First-principles data

monoclinic ordered Na<sub>0.5</sub>Li<sub>0.5</sub>As in P2<sub>1</sub>/c, no. 14 by r2SCAN meta-GGA -> formation energy -0.54 eV/atom
orthorhombic Cs<sub>2</sub>BaO<sub>2</sub> in Pbcn, no. 60 by r2SCAN+rVV10 -> formation energy -1.80 eV/atom
trigonal Tl<sub>3</sub>SeCl in P3m1, no. 156 by r2SCAN+rVV10 -> mass per unit volume 7.49 g/cm^3, atomisation energy per atom 2.84 eV/atom
tetragonal CaLu<sub>2</sub>Pd<sub>3</sub> in P4/mmm, no. 123 by r2SCAN meta-GGA -> formation energy -0.88 eV/atom
tetragonal TlPbSeBr in P4/mmm, no. 123 by HSE06 hybrid DFT -> calculated smallest valence-to-conduction band separation at the same k-point 0.45 eV
monoclinic RbKCu<sub>2</sub>H<sub>4</sub> in P2/c, no. 13 by r2SCAN meta-GGA -> net magnetization 0.00 μ_B/atom
Mg₂CoMoO₆ in R3 by PBEsol, harmonic -> lowest non-acoustic phonon frequency at Γ using the PBEsol functional (negative values denote imaginary modes) 163 cm^-1, GGA-PBEsol frequency of the top Gamma-point phonon excluding the LO shift 697 cm^-1, PBEsol-calculated frequency of the lowest-lying cell-doubling phonon (negative for an unstable mode) 108 cm^-1, GGA-PBEsol frequency of the leading phonon instability (negative, 0 if absent) 0 cm^-1, ω<sub>max</sub> (PBEsol phonons) 702 cm^-1, mean vibrational frequency calculated with the PBEsol functional 354 cm^-1
AgSnSeI in P3m1 by r2SCAN meta-GGA -> mass per unit volume 5.54 g/cm^3, E<sub>compound</sub> − E<sub>competing</sub> phases 51 meV/atom, atomisation energy per atom 2.81 eV/atom
monoclinic Th<sub>3</sub>B<sub>2</sub>C<sub>3</sub> in P2/m, no. 10 by r2SCAN meta-GGA -> net magnetization 0.00 μ_B/atom
orthorhombic RbCuTiTe<sub>3</sub> in C222<sub>1</sub>, no. 20 by an independent-particle absorption spectrum (r2SCAN, shifted to HSE06's gap) -> ε<sub>∞</sub> (IPA) 7.18, long-wavelength birefringence in the independent-particle approximation 0.319, zero-frequency IPA refractive index n(0) 2.68, variation of the optical absorption onset with polarisation 0.09 eV, calculated offset of the absorption edge above E<sub>g</sub> 0.26 eV
YHSe in P-6m2 by r2SCAN meta-GGA -> V/N 16.7 Å3/atom
Na2S2 in P21/c by r2SCAN meta-GGA -> net magnetization 0.00 μ_B/atom
TbCo₂B₂ in I4/mmm by r2SCAN meta-GGA -> formation energy -0.53 eV/atom
hexagonal YMgPd in P-62m, no. 189 by r2SCAN meta-GGA -> V/N 21.7 Å3/atom
orthorhombic BaNb<sub>2</sub>O<sub>6</sub> in Pbcn, no. 60 by r2SCAN+rVV10 -> V/N 14.4 Å3/atom [measured: BaNb2O6 (P21/c): volume 13.86 Å³/atom (diffraction)]
orthorhombic Rb<sub>2</sub>Ni<sub>3</sub>S<sub>4</sub> in Fmmm, no. 69 by r2SCAN meta-GGA (remark: without LO-TO splitting) -> highest-frequency Γ mode without LO–TO splitting 376 cm^-1
hexagonal MoIrB in P-62m, no. 189 by DFT (PBE) -> calculated energy gap 0.00 eV
trigonal Ca<sub>2</sub>NbON<sub>2</sub> in P-3m1, no. 164 by r2SCAN+rVV10, for the best-conducting or the mean polarisation (remark: above a zero of ε1 at 1.43 eV that is too damped to count) -> lowest plasmon excitation energy (polarization-averaged or polarized along the best-conducting direction) 13.54 eV
HgZn3O4 in C2/c by r2SCAN+rVV10 -> V/N 13.2 Å3/atom
Rb2PtBr4 in P4/mmm by rev-vdW-DF2 -> net magnetization 0.00 μ_B/atom
2H-WSe2 in P63/mmc by r2SCAN, of the electrons alone, at long wavelengths -> refraction index 3.319, n<sub>max</sub> − n<sub>min</sub> 1.438 [measured: refractive index 4.5, size of the birefringence 1.34 (layered, uniaxial, at 1550 nm, optically negative, spectroscopic ellipsometry)]
tetragonal Cu<sub>5</sub>Zn<sub>4</sub>Ga in P4/mmm, no. 123 by r2SCAN meta-GGA -> calculated energy gap 0.00 eV
Na2IrO3 in C2/m by r2SCAN meta-GGA -> V/N 11.3 Å3/atom
monoclinic K<sub>2</sub>Li<sub>2</sub>SiSe<sub>4</sub> in P2/c, no. 13 by HSE06 hybrid DFT -> calculated smallest valence-to-conduction band separation at the same k-point 3.73 eV
monoclinic RbCu<sub>3</sub>Br<sub>2</sub>Cl<sub>2</sub> in C2, no. 5 by r2SCAN meta-GGA -> mass per unit volume 3.91 g/cm^3, E<sub>compound</sub> − E<sub>competing</sub> phases 40 meV/atom, atomisation energy per atom 3.08 eV/atom
rhombohedral LaAgTi<sub>2</sub>O<sub>6</sub> in R3, no. 146 by r2SCAN meta-GGA -> mass per unit volume 6.21 g/cm^3, atomisation energy per atom 6.30 eV/atom
hexagonal Bi<sub>2</sub>Ti<sub>2</sub>Po<sub>2</sub>S<sub>3</sub> in P-6m2, no. 187 by rev-vdW-DF2 -> V/N 24.7 Å3/atom
alpha-anhydrous cadmium sulfate by HSE06 hybrid DFT -> calculated energy gap 5.13 eV
rhombohedral BaTl<sub>6</sub> in R-3, no. 148 by r2SCAN, from the optical spectrum -> free-carrier plasma frequency ω<sub>p</sub> 4.56 eV
tetragonal Be<sub>3</sub>WN<sub>4</sub> in I-42m, no. 121, temperature: 300 by Boltzmann equation in PET-MAD, on a structure that the potential relaxed and DFT didn't -> coherence (tunnelling) conductivity normalised to total κ<sub>L</sub> at 300 K (BTE, MLIP force constants) 0.0 %, four-phonon scattering rate normalized to the total rate for heat-carrying phonons at 300 K (BTE with MLP force constants) 3 %, Λ<sub>50</sub> at 300 K (phonon BTE, MLIP) 160.1 nm
orthorhombic CuGaAlSbTe<sub>2</sub> in Imm2, no. 44 by r2SCAN meta-GGA -> formation energy -0.33 eV/atom
monoclinic CrOBr<sub>2</sub> in C2/m, no. 12 by r2SCAN+rVV10 (remark: the magnetic order is undecided) -> highest magnetic moment on any atom 2.05 μ_B, saturation magnetization 0.00 T, energy of the lowest non-ferromagnetic order relative to the ferromagnetic state -1 meV per magnetic atom